Calculated properties

Formula	Space group	System	measured	Theory	Remark	Result
MgZnO<sub>2</sub>	Cm, No. 8	-	-	GGA-PBE	-	harmonic mean of the directional hole effective masses 0.873 m_e
GeBi<sub>2</sub>Te<sub>4</sub>	-	two-dimensional (2D) nanosheet, +1% in-plane biaxial strain	-	GGA-PBEsol	-	mean nearest-neighbour distance 3.009 Å; thickness t measured between outermost atomic centres 11.01 Å; smallest first-neighbour distance of bismuth 3.035 Å; longest Bi bond length in the first coordination shell 3.228 Å
rhombohedral Bi2Se3	R-3m	-0.8% biaxial strain in the (0001) plane	unstrained Bi2Se3 (R-3m): volume = 28.38 Å³/atom (diffraction)	PBEsol+D3(BJ)	-	cell volume per atom 26.4 Å³ per atom
Cu<sub>3</sub>Sn	Pmmn, No. 59	-	a = 4.32, b = 5.49, c = 4.74 Å (diffraction, on the paper's own axes), density = 8.9 g/cm³ (orthorhombic Cu3Ti type)	GGA-PBE	-	cell length a 4.335 Å; unit-cell parameter b 5.496 Å; length of lattice vector c 4.914 Å; density ρ 8.775 g/cm3; mean nearest-neighbour distance 2.642 Å; smallest first-neighbour distance of tin 2.744 Å
NbMo	Cmmm, No. 65	-	-	GGA-PBEsol	-	mean density of states in a window of roughly ±0.2 eV centred on E<sub>F</sub> 0.606 states/eV per atom; average electron speed at the Fermi level 7.885 10⁵ m/s; structural energy difference relative to the P2/m form -14.70 meV atom⁻¹
SiTeO4	Cmmm	-	-	GGA-PBE	-	frequency of the lowest Γ-point optical mode (negative values denote imaginary frequencies) 44.47 cm⁻¹
GaAlN<sub>2</sub>	P3m1, No. 156	in the InAlN<sub>2</sub> lattice	-	SevenNet-0 (machine-learned potential)	-	compression modulus 89 GPa
Sr2BiTaO6	Pmm2	-	-	rVV10	doubtful	m<sub>e</sub>* 0.92 m_e
Ag<sub>9</sub>In<sub>2</sub>Bi	P2/m, No. 10	-	-	GGA-PBEsol	-	calculated bandgap energy 0.00 eV
PdNb2S3Se3	Cm	-	-	PBE+D3(BJ)	-	mean density of states in a window of roughly ±0.2 eV centred on E<sub>F</sub> 0.175 states/eV per atom
YGa<sub>2</sub>InN<sub>4</sub>	P2/m, No. 10	-	-	GGA-PBEsol	doubtful: the gap is so narrow that the bands may be inverted	m<sub>e</sub>* 0.27 m_e
HgCd<sub>2</sub>S<sub>2</sub>Se	P3m1, No. 156	-	-	PET-OMat-S (machine-learned potential)	-	frequency of the lowest Γ-point optical mode (negative values denote imaginary frequencies) 27.07 cm⁻¹
LaBe	Pm-3m	-	-	PET-OMAD-S (machine-learned potential)	-	cell volume per atom 22.0 Å³ per atom
CoFe	Pmm2, No. 25	-	CoFe (ordered CsCl type, Pm-3m): ordered moment = 3.05 μB (for Fe, approximate)	GGA-PBEsol	-	mean density of states in a window of roughly ±0.2 eV centred on E<sub>F</sub> 0.924 states/eV per atom; near-E<sub>F</sub> spin polarization -62.04 %; largest local spin magnetic moment μ<sub>spin</sub> 2.593 μB
PbSrTi<sub>2</sub>O<sub>6</sub>	Fm-3m, No. 225	-1% [001] uniaxial strain	Pb0.5Sr0.5TiO3 (alloy): optical gap = 3.55 eV (film)	GGA-PBEsol	-	calculated bandgap energy 1.90 eV
AgAsO2	C2	+1% uniaxial strain along [001]	-	GGA-PBEsol	without LO-TO splitting	highest Γ-point phonon frequency 736 cm⁻¹
InGa<sub>3</sub>N<sub>4</sub>	Amm2, No. 38	-	-	GGA-PBE	-	E<sub>f</sub> -0.24 eV per atom
Tl<sub>3</sub>VSe<sub>4</sub>	I-43m, No. 217	-	-	revTPSS	-	calculated E<sub>g</sub> (direct) 1.614 eV
NbPtSe4	P2/m	-	-	PBE+D3(BJ)	-	⟨d<sub>NN</sub>⟩ (Nb site, 6-fold coordination) 2.600 Å
ZrTiN<sub>2</sub>O	Cm, No. 8	-0.8% [100] uniaxial strain	-	MACE-MPA-0 (machine-learned potential)	-	cell volume per atom 11.4 Å³ per atom
hexagonal close-packed Ru	-	-	volume = 13.57 Å³/atom (diffraction)	rev-vdW-DF2	-	cell volume per atom 13.6 Å³ per atom
2H-SiC	P6<sub>3</sub>mc, No. 186	(0001) in-plane biaxial strain of -0.75%	unstrained SiC (P63mc): volume = 10.34 Å³/atom (diffraction)	GGA-PBE	-	cell volume per atom 10.4 Å³ per atom
Ba2RuTaO6	P4/mmm	+2% biaxial strain in the (001) plane	-	GGA-PBE	-	net spin moment 0.12 μB/atom
AuCrF<sub>4</sub>	P2<sub>1</sub>/m, No. 11	-	-	PBE+U	-	cell length a 6.837 Å; unit-cell parameter b 2.920 Å; length of lattice vector c 10.01 Å; angle between the a and c axes of the conventional cell 107.9 °